Calculated properties

## L12 Pt3Sn (Pm-3m), -0.5% biaxial strain in the (111) plane
HSE06 results
volume: 16 Å³/atom
measured: unstrained Pt3Sn (Pm-3m): volume 16.00 Å³/atom (diffraction)

## BaOs2O6 (P-31m, No. 162)
SevenNet-l3i5 (machine-learned potential) results
energy of formation: -1.5 eV/atom

## Rb4HgSb2 (R-3m, No. 166)
PBEsol results
elastic Debye temperature: 107.5 K

## alpha-iron disilicide, -2% axial strain in the [001] direction
rVV10 results
density of states within about 0.2 eV of the Fermi level: 0.428 states/eV per atom
mean Fermi velocity: 2.099 10⁵ m/s
energy relative to the unstrained cell: 6.258 meV/atom
uniaxial stress, positive in tension: -8.077 GPa

## Hg2Zn3SSe4 (R3m, No. 160), (11-20) in-plane biaxial strain of +2.4%
r2SCAN results
energy relative to the unstrained cell: 9.122 meV/atom
mean in-plane stress, positive in tension: 2.454 GPa

## Mo3Co3Al2 (R32, No. 155), external pressure of 4 GPa
PBEsol results
volume: 13 Å³/atom

## Ru2RhNiAl4 (Pmm2), -1% uniaxial strain along [100]
MACE-MPA-0 (machine-learned potential) results
energy relative to the unstrained cell: 1.037 meV/atom
uniaxial stress, positive in tension: -2.549 GPa

## RhZnSn (F-43m, No. 216), lattice parameters set to AgZnSn values
PBEsol results
phonon-limited resistivity at 300 K: 15 μΩ cm

## Ba5SSe4 (Immm), +2.4% uniaxial strain along [010]
DD-RSH-CAM results
calculated smallest direct gap: 3.638 eV

## RhCo3Pt2 (P2/m, No. 10)
r2SCAN results
energy of formation: -0.1 eV/atom

## niobium trialuminide (P63/mmc, No. 194)
PET-OMat-S (machine-learned potential) results
energy of formation: -0.3 eV/atom
measured: NbAl3 (I4/mmm): formation enthalpy -28.4 kcal/mol, or -0.308 eV/atom (298 K)

## Fe3CoSn8 (P422)
HSE06 results
remark: doubtful: the cell isn't fully relaxed
energy of formation: 0.1 eV/atom

## BaO (P63mc), on the lattice of PbO
LDA results
lowest optical phonon at the zone centre (negative if imaginary): 33.01 cm⁻¹

## Pb2SnS2Se (P3m1, No. 156)
PBEsol results
shear modulus (Hill average): 32.44 GPa
Young's modulus (Hill average): 82.09 GPa
elastic constant C11: 99.51 GPa
elastic constant C12: 30.25 GPa
elastic constant C13: 45.26 GPa
elastic constant C33: 83.53 GPa

## CsKTe (F-43m, No. 216)
r2SCAN results
volume: 54 Å³/atom

## NiLa3O (Pm-3m, No. 221)
vdW-DF2 results
lowest optical phonon at the zone centre (negative if imaginary): -46.23 cm⁻¹

## NaAuBaTeSe (P2, No. 3), -2.4% axial strain in the [010] direction
r2SCAN results
remark: without LO-TO splitting
top optical phonon: 223 cm-1

## chromium monosilicide (P213, No. 198)
r2SCAN results
energy of formation: -0.1 eV/atom
measured: formation enthalpy -15 kcal/mol (298 K)

## FeRh2In (P4/mmm, No. 123)
HSE06 results
energy of formation: -0.6 eV/atom

## Sr2SiN2F2 (P-3m1, No. 164)
TASK results
calculated smallest direct gap: 2.677 eV

## ZrSi2 (Cmcm), at 12 GPa
HSE06 results
remark: without LO-TO splitting
top optical phonon: 492 cm-1

## HfPt3 (Pm-3m, No. 221), lattice parameters set to TiPt3 values
r2SCAN results
electron-phonon coupling constant λ: 0.027
electrons' mean free path at 300 K: 147.7 nm

## InGa3P3Sb (P3m1, No. 156), (11-20) in-plane biaxial strain of -0.8%
PBEsol results
volume: 23 Å³/atom

## KInO2 (P63/mmc)
HSE06 results
calculated smallest direct gap: 3.813 eV

## SrCO3 (R3m), -1% uniaxial strain along [1-100]
r2SCAN+D3(BJ)-ATM results
calculated smallest direct gap: 5.358 eV

## Ru2GaP (P4/mmm, No. 123)
rev-vdW-DF2 results
remark: without LO-TO splitting
top optical phonon: 383 cm-1

## Mo4C3 (Cmmm, No. 65)
PBEsol results
bulk modulus: 339 GPa

## La4PdPtSi6 (C2, No. 5)
PBEsol results
energy of formation: -1.0 eV/atom

## Al3As2Sb (P3m1, No. 156)
r2SCAN results
calculated smallest direct gap: 0.812 eV

## VW (Fd-3m)
HSE06 results
volume: 14 Å³/atom

## MgTl2SiTe4 (I-42m, No. 121), -3% axial strain in the [100] direction
AM05 results
energy relative to the unstrained cell: 2.263 meV/atom
uniaxial stress, positive in tension: -0.788 GPa

## PtCl2Br2 (P2/m)
HSE06+D3(BJ) results
remark: doubtful
lowest optical phonon at the zone centre (negative if imaginary): 54.24 cm⁻¹